According to DFT-PBE, a sheet of As1 Cl1 Fe2 has a net spin moment of 1.20 μB per atom.
At the TPSS level, TiNi3Si3Ge (Pm) (remark: doubtful: it includes the strain energy of another functional's geometry) shows a formation energy per atom of -0.36 eV per atom.
At the LAK level, Sc2In2AlN5 (R3m) (remark: doubtful: it includes the strain energy of another functional's geometry) shows a formation energy per atom of -1.00 eV per atom.
At the DFT-r2SCAN level, 4H-silicon carbide (5 GPa) shows an average volume per atom of 10.1 Å3/atom. Measurements on SiC (R3m) at ambient pressure find a volume of 10.36 Å³/atom (diffraction).